| formula | symmetry | system | functional | remark | result | experiment |
|---|---|---|---|---|---|---|
| SrB<sub>4</sub>O<sub>7</sub> | Pmn2<sub>1</sub>, No. 31 | - | r²SCAN | - | volume 8 Å3/atom | volume = 8.37 Å³/atom (diffraction) |
| MgSr<sub>2</sub>Na<sub>4</sub>Si<sub>2</sub>N<sub>6</sub> | C2/m, No. 12 | - | HSE | - | calculated E<sub>g</sub>^dir 3.12 eV | - |
| Pb<sub>4</sub>GeTeS<sub>4</sub> | R3m, No. 160 | - | r²SCAN+rVV10 | - | magnetization M 0.0 μ_B/atom | - |
| Pb<sub>3</sub>Sc<sub>5</sub>(0001) surface | P6<sub>3</sub>/mcm, No. 193 | - | r²SCAN | - | workfunction 3.1 eV | - |
| Ga<sub>2</sub>Ca<sub>3</sub>P<sub>4</sub> | C2/c, No. 15 | element: P, site: P2 | the Bethe-Salpeter equation for an X-ray absorption spectrum (on r²SCAN's bands) | at one of P's 2 sites | σ<sub>abs</sub> at the first P K-edge XAS peak (BSE) 0.18 Mb | - |
| Pd2SbTe | P-6m2 | - | r²SCAN+rVV10 | - | transport spin polarization (negative if minority spins dominate) 0.00 %; root-mean-square Fermi speed ⟨v_F²⟩^(1/2) 7.20 10⁵ m/s; lowest intraband plasma frequency over all polarization directions 5.39 eV; ρλ product 12.1 10⁻¹⁶ Ω m²; best-axis resistivity scaling figure of merit ρ<sub>0</sub> × λ 11.8 10⁻¹⁶ Ω m²; ρλ along the worst axis 12.8 10⁻¹⁶ Ω m² | - |
| BaSiP<sub>2</sub> | C2/c, No. 15 | - | r²SCAN's bands fitted to HSE06's (with spin-orbit coupling) | - | HSE06 band gap of the underlying bands, including spin–orbit coupling 1.43 eV | - |
| Cu<sub>2</sub>Ta<sub>3</sub> | I4/mmm, No. 139 | - | phonons alone in PBEsol, at 300 K, with spin-orbit coupling | - | phonon-limited electrical resistivity at room temperature including spin-orbit coupling 23.51 μΩ cm; electron mean free path at room temperature including spin-orbit coupling 5.3 nm | - |
| spinel WNa<sub>2</sub>O<sub>4</sub>(210) surface | - | - | r²SCAN | - | surface energy 0.6 J/m^2 | - |
| BaCu3Ga2 | Cmmm | - | r²SCAN | - | calculated band gap 0.0 eV | - |
| Li2Ti6O13 | C2/m | - | r²SCANh | - | static dielectric constant κ 28 | - |
| In<sub>2</sub>Ir<sub>2</sub>Ac(213) surface | I4/mmm, No. 139 | - | r²SCAN+rVV10 | - | surface energy 1.4 J/m^2 | - |